Simulation summary

compound; symmetry; method; result; measured
pentaerythritol (C₅H₁₂O₄); -; r2SCAN+rVV10; atomic volume 7.2 A^3/atom; volume 7.49 Å³/atom (15 K, diffraction)
Al₄CaV₂; I4/mmm, No. 139; r2SCAN; formation energy per atom -0.33 eV per atom; -
Rb2LiVF6; Fm-3m; r2SCAN+U shifted to the HSE06 gap; "refractive index extrapolated to infinite wavelength 1.50; ε∞ 2.26; real part of the complex refractive index at 589 nm 1.51; νd 81; threshold energy for direct absorption of 1 per micrometer 3.73 eV; calculated absorption onset energy minus bandgap 0.14 eV"; -
cubic CsMgPO₄·6H₂O; -; r2SCAN; "principal EFG component Vzz at the Cs site 0.00 ×10²¹ V/m²; principal EFG component Vzz at the Mg site 0.00 ×10²¹ V/m²; principal EFG component Vzz at the H site 2.94 ×10²¹ V/m²; EFG asymmetry parameter η at the H site 0.15; absolute value of the nuclear quadrupole coupling constant of hydrogen 0.203 MHz; highest zero-field quadrupole resonance frequency of the H nuclei 0.160 MHz"; -